Simulation summary

r2SCAN meta-GGA gives InGa2AlSb4 in P-42m a volume of 31 Å³/atom.
OFR2 gives SnCdTeSe in P4/mmm (pressurized to 3 GPa) a volume of 25 Å³/atom.
DFT (PBEsol) predicts that Cd4HgTe2Se3 in Cm (+1.5% biaxial strain parallel to (100)) has a volume of 31 Å³/atom.
HSE06 hybrid DFT gives Zr3Pd4Si4 in Immm a volume of 16 Å³/atom.
DFT (PBEsol) gives Ga3SbAs4 in P3m1 a volume of 25 Å³/atom.
SevenNet-0 (machine-learned potential) gives Cu2TiSe2Te in Imm2 a volume of 24 Å³/atom.
PET-OMat-S (machine-learned potential) gives LuCo2Ga2 in I4/mmm a volume of 16 Å³/atom.
r2SCAN meta-GGA gives GeBi2S2Te2 in Pmm2 (at 1 GPa) a volume of 30 Å³/atom.
vdW-DF2 gives KGa6 in Pm-3m a volume of 36 Å³/atom.
r2SCAN meta-GGA predicts that disodium oxide in P6_3mc has a volume of 14 Å³/atom. In experiments on Na2O (Fm-3m), the volume is 14.25 Å³/atom (diffraction).
r2SCAN meta-GGA gives La2Ni2Au in Cmmm (-0.8% biaxial strain in the (001) plane) a volume of 21 Å³/atom.
PET-OMat-S (machine-learned potential) gives Au4Ni2Li3 in C2/m a volume of 15 Å³/atom.
r2SCAN meta-GGA predicts that Sc4Ir3 in R-3m has a volume of 19 Å³/atom.
rev-vdW-DF2 gives Sn3S5Se in R3 a volume of 24 Å³/atom.
DFT (PBEsol) gives FeCo2Pb in Fm-3m a volume of 14 Å³/atom.
r2SCAN meta-GGA predicts that CaCoIn2 in Cmcm has a volume of 21 Å³/atom.
r2SCAN meta-GGA gives MgCdTe2 in Cm (ordered, space group Cm, 54% unlike pairs) a volume of 35 Å³/atom.
SevenNet-l3i5 (machine-learned potential) predicts that KNaSrCaI6 in R3 (-1% uniaxial deformation along [11-20]) has a volume of 45 Å³/atom.
BEEF-vdW predicts that TiHfZrTaSe8 in Cm (at 2 GPa) has a volume of 23 Å³/atom.
HSE06 hybrid DFT gives Ta6MoW4Ni in Imm2 a volume of 16 Å³/atom.
PET-OMat-S (machine-learned potential) gives Ni2Co2PtAl5 in C2/m a volume of 12 Å³/atom.
mBEEF predicts that niobium(IV) oxide in Fm-3m has a volume of 10 Å³/atom. Experiment gives NbO2 (I41/a) a volume of 11.72 Å³/atom (diffraction).
EAM (force field) gives TiCu2Al in Fm-3m (+2.4% biaxial strain parallel to (111)) a volume of 15 Å³/atom. When unstrained TiCu2Al (Fm-3m) is measured, the volume is 13.66 Å³/atom (diffraction).
DFT (PBEsol) gives V3MnGa2C2 in P-6m2 a volume of 11 Å³/atom.
HSE06 hybrid DFT gives Co15AgSn4 in P4/mmm (remark: doubtful) a volume of 14 Å³/atom.
SCAN+rVV10 predicts that TiPt2S3Se3 in P3m1 has a volume of 20 Å³/atom.
SG4 predicts that Ca2InGaN2 in P4mm has a volume of 17 Å³/atom.
DFT (PBEsol) predicts that Bi3SbO2S4 in Cm (pressurized to 6 GPa) has a volume of 19 Å³/atom.
DFT (PBEsol) gives NaAlSi in P4/nmm (+2% biaxial strain in the (001) plane) a volume of 21 Å³/atom. Measurements on unstrained NaAlSi (P4/nmm) find a volume of 21.03 Å³/atom (diffraction).
DFT-LDA gives FeSnAl in I4mm a volume of 15 Å³/atom.
DFT (PBEsol) gives ScAg3As2O8 in C2/m (+1.6% biaxial strain parallel to (100)) a volume of 13 Å³/atom.
SevenNet-l3i5 (machine-learned potential) predicts that Ba2Cu2Cd2Te5 in P1 (ordered, space group P1, 56% unlike pairs) has a volume of 33 Å³/atom.